DFT results

We ran vdW-DF2 on Hg3MgS2Te2 in R3m and found that its volume is 34.0 Å³ per atom. Measurements on unstrained B4V3 (Immm) find a volume of 8.62 Å³/atom (295 K, diffraction). We ran PET-OMat-S (machine-learned potential) on B4V3 in Immm (uniaxially strained by +1% along [100]) and found that its volume is 8.6 Å³ per atom. We ran r2SCAN on P2Rb4Zn in R-3m and found that its volume is 38.4 Å³ per atom. When AgAu5NbS8Ta in P-4m2 is calculated with AM05, the volume is 25.5 Å³ per atom.